hybrid DFT (HSE06) run on Al2Gd (Fd-3m, cubic) finished: isotropic shear modulus = 66.4 GPa, isotropic Young's modulus = 156 GPa, isotropic Poisson's ratio = 0.178, elastic constant C11 = 177 GPa, elastic constant C12 = 32.8 GPa, elastic constant C13 = 32.8 GPa [experiment: C11 = 161 GPa, C12 = 34.92 GPa (4 K, measured elastic constants)]